DFT-PBEsol predicts that Mo3AgO8 (space group C2/m) (remark: doubtful) has a volume per atom of 24.8 Å^3/atom. optB88-vdW predicts that orthorhombic Sb2O3 (space group Pccn, No. 56) has a calculated band gap of 1.88 eV. Experimentally, it has an optical gap of 3.32 eV (taking the transition as direct, at an unstated temperature, by diffuse reflectance, on a powder). DFT-r2SCAN predicts that YZnGa2 (space group P4/nmm) (on the lattice of YZnSn2) has a mean NN distance of 2.905 Å and a mean distance d_avg of the 8 nearest atoms from the Ga site of 3.076 Å. DFT-PBEsol predicts that ZrSnS4 (space group P-4m2) (remark: doubtful) has an average electron effective mass of 0.37 mₑ. DFT-r2SCAN predicts that rhombohedral In7PAs4Sb2 (space group R3m, No. 160) has a K0 of 53 GPa. r2SCAN+D3(BJ) gives C3H3N7O3 (space group P-1) a calculated lowest direct bandgap of 3.355 eV. PBEsol0 gives monoclinic Zn2K2STeSe (space group Cm, No. 8) a calculated band gap of 3.23 eV. DFT-PBEsol gives monoclinic Ta2InYO8 (space group P2, No. 3) a median ħω of optical transitions of 7.804 eV.